compound & space group & method & shear modulus [GPa] & Young's modulus [GPa] & experiment \\
\hline
Mg2ZnO3 & Cmc21 & DFT-r2SCAN & 47 & 127 & - \\
Sr4CaMg4Co3(PO4)8 & P1 & r2SCAN+U & 41 & 107 & - \\
VNi4Zn3 & P4/mmm & DFT-r2SCAN & 77 & 202 & - \\
NbMn2Ni9 & P4/mmm & DFT-r2SCAN & 95 & 245 & - \\
Sr2PdIn3 & Cm & DFT-r2SCAN & 21 & 56 & - \\
GdThTe6 & Amm2 & r2SCAN+rVV10 & 23 & 59 & - \\
LaMnSi & P4/nmm & DFT-PBEsol & 21 & 57 & - \\
zinc diselenide & P-421m & DFT-r2SCAN & 15 & 35 & - \\
Ba24Zr5RuO36 & P-3 & DFT-r2SCAN & 39 & 102 & - \\
PtGeSb & P2/m & DFT-r2SCAN & 41 & 110 & - \\
Mo6GeSi & Pm-3 & DFT-r2SCAN & 135 & 345 & - \\
Al35SbAs36 & P-3m1 & DFT-r2SCAN & 42 & 109 & - \\
Sc5SiSe4 & I4/m & DFT-PBEsol & 51 & 128 & - \\
Ca7AuSn16O32 & Cm & DFT-r2SCAN & 35 & 90 & - \\
Sc5SiTe4 & R-3m & r2SCAN+rVV10 & 43 & 108 & - \\
Li5Sn2Bi & P-3m1 & r2SCAN+rVV10 & 13 & 35 & - \\
AgIn31S32 & Cm & DFT-r2SCAN & 18 & 45 & - \\
NaInAl2Te4 & I422 & r2SCAN+rVV10 & 17 & 41 & - \\
LaIr3 & R-3m & DFT-r2SCAN & 45 & 126 & - \\
SrCuSb & P63/mmc & DFT-r2SCAN & 38 & 92 & shear modulus = 35 GPa (polycrystal, 99% dense, 295 K, sing-around ultrasonics), Young's modulus = 85 GPa (polycrystal, 99% dense, 295 K, sing-around ultrasonics) \\
NiSnS & P213 & DFT-r2SCAN & 65 & 162 & - \\
AuSn15Te16 & R3m & r2SCAN+rVV10 & 19 & 47 & - \\
Y2SiO4(CO3) & P-1 & DFT-r2SCAN & 65 & 169 & - \\
PrAlGe2 & P-3m1 & DFT-r2SCAN & 26 & 69 & - \\